Calculated properties

Formula  Symmetry  System  Functional  Remark  Result  lab value
HfPtPd₂Ge₂  P2/m, #10  -  AM05  -  density of states within about 0.4 eV of the Fermi level 0.562 states/eV per atom  -
Al  Fm-3m  -  AM05  -  volume 16.1 Å³ per atom  volume = 16.60 Å³/atom (diffraction)
B1 AgCl  -  -  MS2  -  bulk modulus 50 GPa  bulk modulus = 44 GPa
SrAl2Si2  P-3m1  -  r2SCAN+rVV10  doubtful: it includes the strain energy of another functional's geometry  formation energy -0.36 eV per atom  -
ordered AlP₀.₅As₀.₅  Cm, #8  keeping the Ga₂PAs lattice  PBE+D3(BJ)  -  hole mass (harmonic mean over directions) 0.328 m_e  -
VPt₂Se₆  C2/m, #12  -3% biaxial strain parallel to (001)  PBE+D3(BJ)  -  magnetic moment 0.14 μB per atom  -
Te₅Se₇  P1, #1  -1% biaxial strain parallel to (001)  r2SCAN+D3(BJ)  doubtful: it relaxed to a cell whose proportions differ from the given one's by over 8%  calculated smallest direct gap 0.618 eV  -
NiAl₅  C2/m, #12  -  DFT-PBEsol  doubtful: it includes the strain energy of another functional's geometry  formation energy -0.15 eV per atom  -